Calculated properties

* IrPt₆CuSi₄ (No. 215): r²SCAN E_f -0.68 eV per atom
* LiSb₃O₈ (No. 71): HSE net magnetization 0.00 μB/atom
* Zr₆RuTe₂ (No. 189): r²SCAN volume 21.7 Å³/atom
* BiPdTe (P63/mmc): r2SCAN+rVV10 volume 24.8 Å³/atom
* La₂BeB₇ (No. 26): r²SCAN net magnetization 0.00 μB/atom
* Fe₂RhO₃(BO₃) (No. 6): r2SCAN+U OH adsorption free energy 0.31 eV
* Mn₃FeAl₂Ta₂N₈ (No. 7): r²SCAN density ρ 6.34 g/cm3, energy relative to competing phases 68 meV per atom, cohesive energy (E_coh) 5.71 eV per atom
* Mo₄PtGaN₂ (No. 10): r²SCAN net magnetization 0.00 μB/atom
* SrMnGe (No. 129): r2SCAN+rVV10 E_f -0.19 eV per atom
* BaLaH3O (P21/m): r2SCAN+rVV10 volume 16.2 Å³/atom
* NdVO₃ (No. 62): r²SCAN volume 11.8 Å³/atom [measured: NdVO3 (Pm-3m): volume = 11.77 Å³/atom (diffraction)]
* CdS (No. 12): r2SCAN+rVV10 volume 27.5 Å³/atom [measured: CdS (F-43m): volume = 24.81 Å³/atom (diffraction)]